DFT results

Formula  Space group  System  Functional  Result  observed
ThC (thorium monocarbide)  Fm-3m  in the ThN lattice  r2SCAN  elastic constant C44 77.53 GPa; Poisson's ratio (Hill average) 0.304; longitudinal speed of sound in a polycrystal 5.094 km/s; transverse speed of sound in a polycrystal 2.705 km/s; elastic Debye temperature 348.1 K  unstrained ThC (Fm-3m): Debye temperature = 262 K (calorimetric, heat capacity)
aluminum tantalum carbide (AlTaC2)  P63mc  -  PET-OMat-S (machine-learned potential)  elastic constant C44 74.01 GPa  -
Al3 As1 P2  I-4m2  -  PET-OMat-S (machine-learned potential)  elastic constant C44 56.27 GPa  -
C2 Cr4 Ge1 Zn1  P-6m2  -  SevenNet-l3i5 (machine-learned potential)  elastic constant C44 38.22 GPa  -